Task: estimate the SevenNet-0 (machine-learned potential) result for siderite (iron(II) carbonate) (+2% biaxial strain in the (11-20) plane).
Answer: volume 10.4 Å³/atom
Measurements on unstrained FeCO3 (R-3c) find a volume of 9.76 Å³/atom (diffraction).

Q: What does GLLB-SC give for Sn4S2SeTe (Pm) (-1% biaxial strain in the (100) plane)?
A: The calculated smallest direct gap is 1.161 eV.

Task: estimate the PBE result for rocksalt sodium fluoride (Fm-3m) (+1% biaxial strain in the (001) plane).
Answer: calculated smallest direct gap 5.944 eV
When unstrained NaF (Fm-3m) is measured, the band gap is 11.5 eV.

Task: estimate the GW (G0W0@PBE) result for rocksalt barium monoselenide.
Answer: calculated smallest direct gap 3.204 eV
Experiment gives it a smallest direct gap of 3.66 eV (NaCl type, single crystal, 2 K, direct gap at X point).

Q: What does PBEsol give for MgZn2O3 (magnesium zinc oxide) (P3m1) (at 12 GPa)?
A: The volume is 11.0 Å³/atom.

Q: What does PBEsol give for BaHfN2 (barium hafnium nitride) (R3m) (-1.2% biaxial strain in the (0001) plane)?
A: The lowest optical phonon at the zone centre (negative if imaginary) is 66.66 cm⁻¹ and the mean electronic relative permittivity is 7.235.

Task: estimate the PBE result for Mg5Ni9P7 (magnesium nickel phosphide) (P-6).
Answer: volume 13.0 Å³/atom

Q: What does PBEsol give for 2H-germanium carbide (at 4.5 GPa)?
A: The volume is 11.6 Å³/atom.

Q: What does PBE give for Pb3Hg3Sb2WO14 (P321)?
A: The calculated smallest direct gap is 1.840 eV.

Q: What does LDA give for WMoS4 (tungsten molybdenum sulfide) (R3m) (+3% biaxial strain in the (0001) plane, other dimensions held)?
A: The mean electron mass is 0.59 m_e.

Q: What does r2SCAN give for TiTaCu2 (Fm-3m)?
A: The volume is 14.6 Å³/atom.

Task: estimate the PBE0 result for stannite-type copper zinc tin selenide (at 4 GPa).
Answer: calculated smallest direct gap 1.407 eV
Experiment gives Cu2ZnSnSe4 (tetragonal, I-4) at ambient pressure a band gap of 1.0 eV.

Q: What does PBE give for Ag6InSn intermetallic (P4/mmm) (+2% biaxial strain in the (001) plane)?
A: The density of states within about 0.2 eV of the Fermi level is 0.295 states/eV per atom.

Task: estimate the HSE03 result for Sc2InN3 (scandium indium nitride) (P-3m1) (-2.4% biaxial strain in the (0001) plane).
Answer: calculated smallest direct gap 2.962 eV

Task: estimate the MACE-MPA-0 (machine-learned potential) result for Sr2TiNbO6 (strontium titanium niobium oxide) (P4/mmm).
Answer: elastic constant C44 76.33 GPa

Task: estimate the PET-OMat-S (machine-learned potential) result for Ga4As3 (R-3m) (remark: without LO-TO splitting).
Answer: top optical phonon 145 cm-1